Simulation summary

LiCa3YMg3SeS7 [R3m] / r2SCAN / theoretical least direct gap 2.80 eV
alpha-PtO2 [P-3m1] / HSE06 / theoretical least direct gap 3.62 eV
KAlTeSe [C2/c] / HSE06 / theoretical least direct gap 3.47 eV / theoretical band gap with spin-orbit coupling 3.28 eV
CuAl2O3(OH) [Pmn2_1] / HSE06 / theoretical least direct gap 4.16 eV
Li3Cu(SO4)2·2H2O [P1] / HSE06 / theoretical least direct gap 4.39 eV
Sn7Ge3O20 [Cmmm] / HSE06 / theoretical least direct gap 2.60 eV / theoretical band gap with spin-orbit coupling 2.61 eV
cubic CdIn2S4 / HSE06 / theoretical least direct gap 2.43 eV / theoretical band gap with spin-orbit coupling 2.29 eV; vs observed: smallest direct gap 2.47 eV (300 K, photovoltaic effect), band gap 2.2 eV (single crystal, 0 K, electrical measurements)
Ba3Ho2O5Cl2 [I4/mmm] / HSE06 (remark: 4f levels left out) / theoretical least direct gap 5.16 eV / theoretical band gap with spin-orbit coupling 5.04 eV